We ran r2SCAN on Cs3MnH5 (#140) and found that its max. atomic moment is 3.44 Bohr magnetons, its μ_0M_s is 0.00 T and its magnetic energy difference ΔE = E_other − EFM (lowest-energy other order) is -7 meV per magnetic atom. When Li6MgNi7O16 (#2) is calculated with r2SCAN (remark: the magnetic order is undecided), the max. atomic moment is 0.84 Bohr magnetons, the μ_0M_s is 0.00 T and the magnetic energy difference ΔE = E_other − EFM (lowest-energy other order) is -1 meV per magnetic atom. When GdRhZn4 (F-43m) is calculated with r²SCAN+rVV10, the max. atomic moment is 7.07 Bohr magnetons, the μ_0M_s is 0.00 T and the magnetic energy difference ΔE = E_other − EFM (lowest-energy other order) is -6 meV per magnetic atom. We ran r2SCAN on Fe3GaGe2 (#191) and found that its max. atomic moment is 2.24 Bohr magnetons, its μ_0M_s is 0.00 T, its magnitude of the spin polarisation of the Fermi-level density of states is 0.00 % and its magnetic energy difference ΔE = E_other − EFM (lowest-energy other order) is -39 meV per magnetic atom. We ran r2SCAN on Fe4Ni3 (#139) and found that its max. atomic moment is 2.94 Bohr magnetons, its μ_0M_s is 1.96 T, its magnitude of the spin polarisation of the Fermi-level density of states is 56 % and its magnetic energy difference ΔE = E_other − EFM (lowest-energy other order) is 33 meV per magnetic atom. We ran r2SCAN on L21 Pd2MnGe and found that its max. atomic moment is 4.11 Bohr magnetons, its μ_0M_s is 0.85 T, its magnitude of the spin polarisation of the Fermi-level density of states is 6 % and its magnetic energy difference ΔE = E_other − EFM (lowest-energy other order) is 29 meV per magnetic atom. In experiments on it, the saturation moment per atom is 0.8 μB. We ran r2SCAN on MoMnB3 (Cmcm) and found that its max. atomic moment is 2.99 Bohr magnetons, its μ_0M_s is 0.00 T, its magnitude of the spin polarisation of the Fermi-level density of states is 0.00 % and its magnetic energy difference ΔE = E_other − EFM (lowest-energy other order) is -83.6 meV per magnetic atom. When Cu2NiTeO6 (#73) is calculated with r²SCAN+U+rVV10, the max. atomic moment is 1.69 Bohr magnetons, the μ_0M_s is 0.00 T and the magnetic energy difference ΔE = E_other − EFM (lowest-energy other order) is -10 meV per magnetic atom. When Heusler Fe2TiAl is calculated with r2SCAN, the max. atomic moment is 1.88 Bohr magnetons, the μ_0M_s is 0.27 T, the magnitude of the spin polarisation of the Fermi-level density of states is 67 % and the magnetic energy difference ΔE = E_other − EFM (lowest-energy other order) is 64 meV per magnetic atom. In experiments on Fe2TiAl (phase not stated), the saturation moment per atom is 0.0275 μB (4.2 K). We ran r²SCAN+U on double perovskite Ba2MnMoO6 and found that its max. atomic moment is 4.22 Bohr magnetons, its μ_0M_s is 0.00 T and its magnetic energy difference ΔE = E_other − EFM (lowest-energy other order) is -12 meV per magnetic atom. When it is measured, the ordered moment is 4.04 μB (cubic rock-salt-ordered double perovskite, powder, for Mn, neutron diffraction). When Li3FeO3 (Pnma) is calculated with r2SCAN, the max. atomic moment is 3.52 Bohr magnetons, the μ_0M_s is 0.00 T and the magnetic energy difference ΔE = E_other − EFM (lowest-energy other order) is -211 meV per magnetic atom. We ran r2SCAN on MnFe4Al3 (#123) (remark: the magnetic order is undecided) and found that its max. atomic moment is 3.56 Bohr magnetons, its μ_0M_s is 0.44 T, its magnitude of the spin polarisation of the Fermi-level density of states is 19 % and its magnetic energy difference ΔE = E_other − EFM (lowest-energy other order) is -61 meV per magnetic atom. When Cu5O2(AsO4)2 (P-1) is calculated with r2SCAN, the max. atomic moment is 0.64 Bohr magnetons, the μ_0M_s is 0.00 T and the magnetic energy difference ΔE = E_other − EFM (lowest-energy other order) is -13 meV per magnetic atom. When Er2Cu(SO4)2(TeO3)2 (#2) is calculated with r²SCAN+U (remark: 4f moments left out), the max. atomic moment is 0.72 Bohr magnetons, the μ_0M_s is 0.00 T and the magnetic energy difference ΔE = E_other − EFM (lowest-energy other order) is -2 meV per magnetic atom. When RuTaO4 (Cmmm) is calculated with r2SCAN (remark: the magnetic order is undecided), the max. atomic moment is 0.67 Bohr magnetons, the μ_0M_s is 0.18 T, the magnitude of the spin polarisation of the Fermi-level density of states is 80 % and the magnetic energy difference ΔE = E_other − EFM (lowest-energy other order) is 1 meV per magnetic atom. We ran r2SCAN on CaAgF5 (#2) (remark: the magnetic order is undecided) and found that its max. atomic moment is 0.98 Bohr magnetons and its μ_0M_s is 0.11 T. When Y12Ni6Pb (#204) is calculated with r2SCAN, the max. atomic moment is 0.09 Bohr magnetons, the μ_0M_s is 0.05 T and the magnitude of the spin polarisation of the Fermi-level density of states is 15 %. We ran r2SCAN on HfCoSn (#189) and found that its max. atomic moment is 1.24 Bohr magnetons, its μ_0M_s is 0.00 T, its magnitude of the spin polarisation of the Fermi-level density of states is 0.00 % and its magnetic energy difference ΔE = E_other − EFM (lowest-energy other order) is -73 meV per magnetic atom. When hexagonal MnPtGa is calculated with r2SCAN, the max. atomic moment is 4.03 Bohr magnetons, the μ_0M_s is 1.05 T and the magnitude of the spin polarisation of the Fermi-level density of states is 2 %. Measurements on it find a saturation moment per atom of 1.05 μB (Ni2In type, powder, magnetometry). When double perovskite strontium nickel tungstate (#87) is calculated with r²SCAN+U, the max. atomic moment is 1.71 Bohr magnetons, the μ_0M_s is 0.00 T and the magnetic energy difference ΔE = E_other − EFM (lowest-energy other order) is -13 meV per magnetic atom. In the lab, it shows an ordered moment of 1.9 μB (tetragonal B-site ordered double perovskite, for Ni, 1.5 K, neutron powder diffraction). We ran r2SCAN on PrMnO4 (#141) (remark: 4f moments left out) and found that its max. atomic moment is 1.43 Bohr magnetons, its μ_0M_s is 0.00 T and its magnetic energy difference ΔE = E_other − EFM (lowest-energy other order) is -8 meV per magnetic atom. We ran r²SCAN+U on Cu(IO3)2 (copper iodate) (#4) and found that its max. atomic moment is 0.74 Bohr magnetons, its μ_0M_s is 0.00 T and its magnetic energy difference ΔE = E_other − EFM (lowest-energy other order) is -1 meV per magnetic atom. When Fe5Al3B2 (#127) is calculated with r2SCAN, the max. atomic moment is 1.86 Bohr magnetons, the μ_0M_s is 0.00 T and the magnitude of the spin polarisation of the Fermi-level density of states is 0.00 %. When MnFe3Co4 (Im-3m) is calculated with r2SCAN, the max. atomic moment is 3.30 Bohr magnetons, the μ_0M_s is 2.39 T, the magnitude of the spin polarisation of the Fermi-level density of states is 63 % and the magnetic energy difference ΔE = E_other − EFM (lowest-energy other order) is 198 meV per magnetic atom. When Li5Mn3Ti2O10 (#2) is calculated with r²SCAN+U, the max. atomic moment is 4.16 Bohr magnetons, the μ_0M_s is 0.00 T and the magnetic energy difference ΔE = E_other − EFM (lowest-energy other order) is -25 meV per magnetic atom. We ran r2SCAN on Bi5Fe2O12 (#12) and found that its max. atomic moment is 3.42 Bohr magnetons, its μ_0M_s is 0.00 T, its magnitude of the spin polarisation of the Fermi-level density of states is 0.00 % and its magnetic energy difference ΔE = E_other − EFM (lowest-energy other order) is -15 meV per magnetic atom. We ran r2SCAN on VFe4Co (#123) and found that its max. atomic moment is 2.96 Bohr magnetons, its μ_0M_s is 1.71 T and its magnitude of the spin polarisation of the Fermi-level density of states is 22 %. We ran r2SCAN on Mn2Pt5Ga (#65) and found that its max. atomic moment is 4.11 Bohr magnetons, its μ_0M_s is 0.91 T, its magnitude of the spin polarisation of the Fermi-level density of states is 34 % and its magnetic energy difference ΔE = E_other − EFM (lowest-energy other order) is 8.3 meV per magnetic atom. We ran r2SCAN on MgCoGa2 (P21/c) (remark: the magnetic order is undecided) and found that its max. atomic moment is 0.18 Bohr magnetons, its μ_0M_s is 0.00 T, its magnitude of the spin polarisation of the Fermi-level density of states is 0.00 % and its magnetic energy difference ΔE = E_other − EFM (lowest-energy other order) is 0.0 meV per magnetic atom. When Fe5Ir3 (#65) is calculated with r2SCAN, the max. atomic moment is 3.28 Bohr magnetons, the μ_0M_s is 2.04 T, the magnitude of the spin polarisation of the Fermi-level density of states is 37 % and the magnetic energy difference ΔE = E_other − EFM (lowest-energy other order) is 115.4 meV per magnetic atom. When Pb3CrS5 (#193) is calculated with r2SCAN, the max. atomic moment is 2.66 Bohr magnetons, the μ_0M_s is 0.00 T, the magnitude of the spin polarisation of the Fermi-level density of states is 0.00 % and the magnetic energy difference ΔE = E_other − EFM (lowest-energy other order) is -66 meV per magnetic atom. When Mn7Co (#229) is calculated with r2SCAN, the max. atomic moment is 3.70 Bohr magnetons, the μ_0M_s is 0.60 T, the magnitude of the spin polarisation of the Fermi-level density of states is 19 % and the magnetic energy difference ΔE = E_other − EFM (lowest-energy other order) is -199 meV per magnetic atom.